First-principles data

GaAl3P2As2 [No. 5] by DFT-HSE06 => calculated density 3.481 g/cc, avg. NN distance rNN 2.398 angstrom, cell length a 11.14 angstrom, b-axis lattice constant 11.14 angstrom, lattice constant c 7.879 angstrom, lattice angle β of the conventional cell 135.0 deg
FeAlGe [No. 107] by DFT-r2SCAN => calculated density 6.627 g/cc, avg. NN distance rNN 2.509 angstrom, cell length a 3.154 angstrom, lattice constant c 7.829 angstrom, minimum Fe–neighbor distance d_min 2.534 angstrom
Sc8Si2N2Se3S [C2/m] by DFT-r2SCAN => calculated density 4.143 g/cc, avg. NN distance rNN 2.501 angstrom, cell length a 12.75 angstrom, b-axis lattice constant 7.262 angstrom, lattice constant c 7.500 angstrom, lattice angle β of the conventional cell 124.6 deg
ZnWO4 (zinc tungstate) [No. 13] by DFT-r2SCAN => calculated density 7.859 g/cc, avg. NN distance rNN 1.878 angstrom, cell length a 4.680 angstrom, b-axis lattice constant 5.731 angstrom, lattice constant c 4.935 angstrom, lattice angle β of the conventional cell 90.58 deg [measured: density 7.8 g/cm³ (experimental density), a = 4.698, b = 5.722, c = 4.928 Å (powder XRD, on the paper's own axes)]